At the r2SCAN meta-GGA level, CdMnTe<sub>2</sub> (P312, trigonal) (remark: not the ground state) shows a density of states within about 0.4 eV of the Fermi level of 0.123 states/eV per atom, a spin polarisation near the Fermi level of 47.02 % and a largest spin moment on one atom of 4.440 μB. According to r2SCAN meta-GGA, CuPt-ordered In2AsSb (R3m) (remark: doubtful) has a density of states within about 0.2 eV of the Fermi level of 0.016 states/eV per atom. At the DFT (PBEsol) level, a neutral Li vacancy (9-fold site) in a sheet of Li4OI2 (28-atom cell) (remark: doubtful: a label or description may not fit the structure that was computed) shows a mean outward shift of the defect site's first shell of neighbours of 0.150 Å. According to MACE-MPA-0 (machine-learned potential), a neutral Te-on-Ga antisite in LaGaTe3 (P3m1) (35-atom cell, from the pure elements) (remark: doubtful: it includes the strain energy of another functional's geometry) has a defect formation energy of 1.23 eV. At the DFT-LDA level, a nanosheet of BiI<sub>3</sub> (P-31m, trigonal) (1L nanosheet) shows an ionization potential of 6.67 eV. Experiment gives BiI3 (R-3) an ionisation energy of 6 eV (film, ultraviolet photoelectron spectroscopy). At the WC level, CsRbPdCl<sub>6</sub> (F-43m, cubic) (remark: doubtful) shows a hole mass (harmonic mean over directions) of 1.710 m_e. At the DFT (PBEsol) level, the (010) surface of LiBO2 (P21/c) (6.6 Å film) shows an ionization potential of 6.36 eV. According to DFT (PBEsol), N-site S (S<sub>N</sub>) (next to 1 Al, 1 Ga and 4 Sc) in ScGaAlN<sub>3</sub> (I4mm, tetragonal) (doped with 6.67% sulfur and biaxially strained by -2% in the (001) plane) (remark: doubtful) has a calculated widest gap near the Fermi level of 0.597 eV.